NbRuPtCu in P4mm
functional: GGA-PBE
remark: doubtful: it includes the strain energy of another functional's geometry
formation energy: -0.29 eV/atom

Al3Ti in P4/mmm
functional: GGA-PBEsol
formation energy: -0.18 eV/atom
experimental value: Al3Ti (I4/mmm): formation enthalpy = -34 kcal/mol

C4NbTa3 in P4/mmm
functional: PET-OMat-S (machine-learned potential)
formation energy: -0.61 eV/atom

AsB3N2 in I-4m2
functional: PET-MAD-S 1.6 (machine-learned potential)
formation energy: -0.31 eV/atom

BMoW in P3m1
functional: LDA
formation energy: -0.18 eV/atom

SiTa2 in I4/mcm
functional: LDA+SOC
remark: doubtful: it includes the strain energy of another functional's geometry
formation energy: -0.58 eV/atom
experimental value: formation enthalpy = -30 kcal/mol, or -0.434 eV/atom (298 K)

Al2CuTi in P3m1
functional: PET-MAD-S 1.6 (machine-learned potential)
formation energy: -0.06 eV/atom

AlAsIn2Sb2 in I-4m2
functional: PET-OMAD-S (machine-learned potential)
formation energy: -0.12 eV/atom

wurtzite BeO
functional: r2SCAN+D3(BJ)
remark: doubtful: it includes the strain energy of another functional's geometry
formation energy: -2.94 eV/atom
experimental value: formation enthalpy = -598.7 kJ/mol, or -3.1027 eV/atom (bromellite, 298 K)

rocksalt NSc
functional: r²SCAN
formation energy: -2.20 eV/atom
experimental value: formation enthalpy = -75 kcal/mol (298 K)

NRuTa in P4/nmm
functional: PET-OMAD-S (machine-learned potential)
formation energy: -0.73 eV/atom

Cl4K2Mg in I4/mmm
functional: PET-MAD-S 1.6 (machine-learned potential)
formation energy: -2.24 eV/atom

WRuCuAl5 in P4/mmm
functional: GGA-PBE
formation energy: -0.29 eV/atom

Co2P in Fm-3m
functional: GGA-PBE
formation energy: -0.59 eV/atom
experimental value: Co2P (Pnma): formation enthalpy = -45 kcal/mol (298 K)

CsS2 in I4/mmm
functional: revPBE
formation energy: -0.71 eV/atom

CNNb2Zr2 in P4mm
functional: RPBE
formation energy: -0.60 eV/atom

Ba3CdZn2 in P-3m1
functional: LDA
formation energy: -0.19 eV/atom

CdCuP in P6_3/mmc
functional: PW91
remark: doubtful: it includes the strain energy of another functional's geometry
formation energy: 0.05 eV/atom

AgAu3 in P-3m1
functional: SevenNet-0 (machine-learned potential)
formation energy: -0.02 eV/atom

NbW3 in Pm-3m
functional: r²SCAN
formation energy: 0.55 eV/atom

SiTi in Fm-3m
functional: SevenNet-0 (machine-learned potential)
formation energy: -0.48 eV/atom
experimental value: SiTi (Pnma): formation enthalpy = -145 kJ/mol, or -0.752 eV/atom (direct reaction calorimetry)

Al2RhRu in P4/mmm
functional: GGA-PBEsol
formation energy: -0.90 eV/atom

NiPtSi4 in R-3m
functional: GGA-PBEsol
formation energy: -0.45 eV/atom

BeS2Zn in P-4m2
functional: r²SCAN
formation energy: -1.07 eV/atom

NbGa3 in I4/mmm
functional: WC
formation energy: -0.35 eV/atom

CN2Ti2V in I4/mmm
functional: optB86b-vdW
formation energy: -1.48 eV/atom

TaTiMo in P3m1
functional: PET-OMat-S (machine-learned potential)
formation energy: -0.09 eV/atom

NbTa2C3 in I4/mmm
functional: r²SCAN
formation energy: -0.73 eV/atom

AlRhRuTi in P4mm
functional: r²SCAN
formation energy: -1.00 eV/atom

AgCuSi in P63/mmc
functional: PET-MAD-S 1.6 (machine-learned potential)
formation energy: 0.23 eV/atom

HfSiC2 in P3m1
functional: GGA-PBEsol
formation energy: -0.05 eV/atom

PbTa2O6 in P-31m
functional: LDA
formation energy: -2.86 eV/atom